formula	space group	case	experimental value	theory	remark	result
BiSbCl3I3	#143	-	-	PBE+D3(BJ)	-	ΔHf -0.86 eV/atom
TaSi5C6	P3m1	-	-	DFT-PBE	-	volume per atom 11.1 Å³ per atom
antifluorite dipotassium hexabromoosmate	-	uniaxial strain ε = +2% along [001]	-	RPBE	-	DOS within ~0.2 eV of EF 0.535 states/eV per atom; degree of spin polarisation around EF -98.81 %; largest single-site spin moment (m_max) 1.315 μB
barium disilicate	#12	-	BaSi2O5 (Pnma): density = 3.73 g/cm³	DFT-PBEsol	-	density 5.016 g/cm3; average nearest-neighbor distance 1.823 Å; unit-cell edge length a 15.32 Å; lattice constant b 3.635 Å; cell length c 9.794 Å; ∠(a, c) of the conventional cell 95.19 degrees
CsRb2FeF5	#127	-	-	DFT-r2SCAN	-	magnetization M 0.45 μB/atom
AuCuAl4	#97	uniaxial strain ε = +1% along [001]	-	DFT-PBE	-	calculated bandgap 0.00 eV
W3MoO12	I4mm	-	-	DFT-r2SCAN	-	unit-cell edge length a 7.511 Å; cell length c 7.964 Å; density 6.206 g/cm3; average nearest-neighbor distance 1.820 Å; minimum distance from Mo to its nearest neighbors 1.721 Å; longest Mo bond length in the first coordination shell 1.895 Å
2H-WSe2	P63/mmc	+2.4% biaxial strain in the (0001) plane	unstrained WSe2 (P63/mmc): volume = 20.15 Å³/atom (diffraction)	GFN1-xTB (tight binding)	-	volume per atom 19.6 Å³ per atom
Hg3Zn2CdS3Se3	P31m	-	-	DFT-r2SCAN	-	volume per atom 25.3 Å³ per atom
TaMoPt2Se8	#187	-	-	DFT (LDA)	-	DOS within ~0.4 eV of EF 0.546 states/eV per atom
FeGa2Te4	P-42m	-	-	DFT-PBEsol	not the ground state	DOS within ~0.2 eV of EF 0.476 states/eV per atom; degree of spin polarisation around EF -58.68 %; largest single-site spin moment (m_max) 3.016 μB
SnC3	Imm2	-	-	DFT-PBEsol	-	DOS within ~0.2 eV of EF 0.227 states/eV per atom
MoGaAs	#107	-	-	DFT-PBEsol	-	DOS within ~0.2 eV of EF 0.226 states/eV per atom; Fermi velocity averaged over the Fermi surface 3.596 10⁵ m/s
TiPtSiGe	Pmn21	+3% uniaxial strain along [100]	-	DFT-r2SCAN	-	strain energy per atom 5.869 meV/atom; uniaxial stress (+ tensile, − compressive) 4.046 GPa
Sc3AlO6	#148	-	-	DFT-r2SCAN	-	density 3.914 g/cm3; average nearest-neighbor distance 1.990 Å; unit-cell edge length a 5.193 Å; cell length c 28.11 Å; average nearest-neighbor distance at the 6-coordinate Sc site 2.123 Å
ordered Cd1.5Mg0.5CoO3	#157	-	-	DFT-PBEsol	not the ground state	DOS within ~0.4 eV of EF 0.447 states/eV per atom; degree of spin polarisation around EF -90.67 %; largest single-site spin moment (m_max) 2.320 μB
MgMnSe2	#115	-	-	SevenNet-0+D3(BJ) (machine-learned potential)	-	ΔHf -0.81 eV/atom
AgTiAl2	#187	-	-	EAM (force field)	doubtful: it relaxed to a cell whose proportions differ from the given one's by over 8%	incompressibility 87 GPa
BiSbS3	-	sheet	-	HSE03	doubtful	CBM depth below vacuum 5.08 eV
HfTaCN	#160	with the lattice vectors of HfZrCN	-	SCAN	-	DOS within ~0.2 eV of EF 0.316 states/eV per atom; Fermi velocity averaged over the Fermi surface 7.099 10⁵ m/s
PtZnSi	#216	-	-	SevenNet-l3i5 (machine-learned potential)	-	ΔHf -0.44 eV/atom
Ga2AlB3N6	#38	-	-	PBE+D3(BJ)	-	calculated bandgap 2.18 eV
Na2H4NiSe2O10	P-1	+2% biaxial strain in the (100) plane	-	MACE-MPA-0 (machine-learned potential)	-	volume per atom 11.6 Å³ per atom
ordered Sc0.75In0.25N	#11	-	-	PET-OMat-S (machine-learned potential)	-	ΔHf -1.39 eV/atom
B2 MgAg	Pm-3m	-	volume = 16.85 Å³/atom (diffraction)	PBE+D3(BJ)	-	volume per atom 17.4 Å³ per atom
elemental silicon	-	-	Poisson's ratio = 0.28 (298 K), Knoop hardness = 1150 kgf/mm², or 11.28 GPa (diamond, 300 K), longitudinal speed of sound = 8.98 km/s (cubic, 0 K), transverse speed of sound = 5.41 km/s, Debye temperature = 640 K (diamond, 300 K)	DFT-r2SCAN	-	ν (Hill average) 0.214; empirical Vickers hardness estimate 10.37 GPa; polycrystalline longitudinal sound velocity 9.024 km/s; polycrystalline transverse sound velocity 5.444 km/s; θD from the mean sound velocity 658.9 K
RbO	#194	-	-	DFT (LDA)	-	relative total energy (P-62m phase taken as zero) 36.71 meV/atom
CuTlO2	#194	-	-	DFT-PBEsol	-	ΔHf -0.61 eV/atom
ordered BaZr0.5Ti0.5O3	#25	-	-	rigid-ion Morse (force field)	doubtful	volume per atom 13.9 Å³ per atom
VSn2PtS8	-	two-dimensional crystal	-	DFT-PBEsol	-	magnetization M 0.08 μB/atom
PbZnSSe	#156	-	-	DFT-PBE	-	orientationally averaged effective hole mass (harmonic average) 0.730 mₑ
GeSc2Te4	#66	-	-	B3LYP	-	calculated bandgap 1.43 eV